DFT results

Y4Zn3Ga [R-3m], +2.4% uniaxial strain along [1-100] by DFT (r2SCAN) => V/N 23.0 A^3/atom
CsOsBr6 [R-3m], at 1 GPa by DFT (r2SCAN) => V/N 34.7 A^3/atom
AgCu [P21/m], +0.75% uniaxial strain along [001] by MACE-MPA-0 (machine-learned potential) => V/N 15.2 A^3/atom
HfTa2N [P4/nmm] by r2SCAN-L => density of states within about 0.2 eV of the Fermi energy 0.675 states/eV per atom
MgMn₂PbO₆ [No. 146] by MVS => magnetization M 0.64 μ_B/atom
MoS₂ (molybdenum disulfide) [No. 166] by hybrid DFT (HSE06) => computed E_gap 0.00 eV
BaP2O4H4 [Ccce], +1% uniaxial strain along [001] by DD-r2SCANH => computed E_gap 8.30 eV
VAu [No. 123], -1.5% [001] uniaxial strain by DFT (r2SCAN) => average vF 3.409 10⁵ m/s, energy relative to the unstrained structure 0.709 meV atom⁻¹
SnHfMoSe₆ [No. 156] by DFT (r2SCAN) (remark: doubtful: it includes the strain energy of another functional's geometry) => formation energy per atom -0.75 eV/atom
Hf2Sn3S4Se6 [P3m1], -0.75% biaxial strain in the (0001) plane by HSE06+D3(BJ) => computed E_gap 1.05 eV
NbTi₂S₂Se₄ [No. 156] by r2SCAN+D3(BJ) => density ρ 4.838 g/cm3, nearest-neighbor distance averaged over all atoms 2.531 Å, unit-cell parameter a 3.424 Å, unit cell dimension c 19.22 Å, mean distance d_avg of the 6 nearest atoms from the Nb site 2.495 Å
B₄SbAsP₂ [No. 6], [010]–[001] shear strain: +4.5% by evGW0@r2SCAN => computed E_gap 1.00 eV
PdGa₅ [No. 140], [110]–[001] shear strain: +6.75% by vdW-DF-cx => density of states within about 0.4 eV of the Fermi energy 0.278 states/eV per atom
Co₂Pd₃Fe [No. 25], -1.5% [001] uniaxial strain by DFT (r2SCAN) => density of states within about 0.2 eV of the Fermi energy 0.787 states/eV per atom, electron spin polarization in an energy window around EF -68.81 %, largest single-site spin moment (m_max) 3.242 μ_B
2H-molybdenum ditelluride, -0.75% (11-20) biaxial strain by rVV10 => computed minimum direct band gap 0.942 eV [measured: MoTe2 (P63/mmc): smallest direct gap = 1.06 eV (roughly, as the A exciton's energy, at an unstated temperature, by spectroscopic ellipsometry, on exfoliated multilayer flakes)]
Zn2LaSi2 [P4/mmm] by HSE12s => computed E_gap 0.00 eV
Pd15AgSn4 [P4/mmm] by DFT (PBEsol) => stiffness matrix element C33 220.8 GPa, stiffness matrix element C44 74.94 GPa, ν (Hill average) 0.367, polycrystalline longitudinal elastic wave velocity vl 4.617 km s⁻¹, transverse elastic wave velocity in the polycrystal 2.119 km s⁻¹, elastic Debye temperature θD 284.7 K
MnNiGa2 [P4/mmm] by DFT (PBEsol) => MAE per unit volume (positive for easy-axis anisotropy) 1.405 MJ/m³, orbital moment of the most magnetic element 0.018 μ_B, ν (Hill average) 0.309, polycrystalline longitudinal elastic wave velocity vl 5.498 km s⁻¹, transverse elastic wave velocity in the polycrystal 2.891 km s⁻¹, elastic Debye temperature θD 417.5 K
Y3RuSn3Ge2 [P-62m] by SG4 => density of states within about 0.2 eV of the Fermi energy 0.552 states/eV per atom
CaAl₂S₄ (calcium thioaluminate) [No. 97], -1.6% [100] uniaxial strain by PET-OMAD-S (machine-learned potential) => V/N 21.0 A^3/atom
Ti₄Ni₅Ga [No. 123] by DFT (PBEsol) => V/N 12.9 A^3/atom
Ca₂MgAg₄In₃ [No. 115] by PET-MAD-S 1.6 (machine-learned potential) => softest optical mode frequency at q = 0 (negative if unstable) 43.61 cm⁻¹
Ti₄RuAu [No. 123], +3.6% [001] uniaxial strain, lateral dimensions fixed by MS-PBEl => computed E_gap 0.00 eV
Sn₃O₄ (tritin tetroxide) [No. 14], +3% (100) biaxial strain by r2SCAN+rVV10 => longest Sn–neighbour distance in the first coordination sphere 2.136 Å, lattice strain perpendicular to the (100) planes -1.808 %